DFT results

NaBa4B3N6 (space group Im-3m), phosphorus dopant on a nitrogen site (PN), 1 in 12 by GW (G0W0@r2SCAN) -> calculated max. energy gap near E_F 3.294 eV, calculated highest occupied to lowest unoccupied eigenvalue gap 3.294 eV
(100) Cd2HgSSe2 surface (space group I-4m2), 8.5 Å film by PBEsol -> VBM depth below vacuum 5.5 eV
(110) double perovskite barium yttrium niobate surface, 8.9 Å film by PBEsol -> γ_surf 1.3 J m⁻²
SrPtZn (space group P-6m2) by r²SCAN -> cell parameter a 4.351 Å, lattice constant c 4.318 Å, D_calc 8.165 g/cm^3, average nearest-neighbor distance 2.779 Å, separation of the closest pair of atoms 2.512 Å
AgAlSTe (space group Cc) by r²SCAN -> Debye temperature from elastic constants 227.1 K
Ba2PtInO6 (space group Fm-3m), neutral vacant oxygen site (VO), 30-atom cell by HSE06 -> DOS near E_F (about ±0.4 eV) 0.386 states/eV per atom
Ba4GeTeIBr (space group P2/m) by r²SCAN -> bulk modulus K 22 GPa
Ba4Rh2AuZn (space group P-6m2) by PET-OMat-S (machine-learned potential) -> volume 39 Å³/atom
Sn7Si9 (space group Cm), neutral Sn vacancy (site 5 of 7), 48-atom cell by r²SCAN (remark: doubtful: the moment doesn't fit the electron count, so bands are partly filled on this k-mesh) -> net spin magnetic moment per cell 0.667 Bohr magnetons, largest on-site spin moment 0.115 Bohr magnetons
InRhO3 (space group Pnma), (001) surface, 7.9 Å film by HSE06 -> calculated bandgap 1.9 eV
(100) SrZn3 surface (space group Pmmn), 10.7 Å film by PET-OMAD-S (machine-learned potential) -> γ_surf 0.8 J m⁻²
C15 NbCo2 (space group Fd-3m), silicon dopant on a cobalt site (SiCo), 1 in 16 by r2SCAN-L (remark: doubtful: it includes the strain energy of another functional's geometry) -> substitution energy -1.8 eV
AuCuTeSe3 (space group P2_1/m), niobium dopant on a tellurium site (NbTe), 1 in 4 by r²SCAN -> substitution energy 1.8 eV
(11-20) FrZnBi surface (space group P-6m2), 11.7 Å film by r2SCAN+SOC -> calculated bandgap 0.5 eV
(101) BaAl2Te4 surface (space group P4/nbm), 13.1 Å film by WC -> calculated smallest direct gap 1.855 eV
ZnSiO3 (zinc metasilicate) (space group Pnma) by r²SCAN -> volume 8 Å³/atom; vs measured: ZnSiO3 (C2/c): volume = 11.05 Å³/atom (diffraction)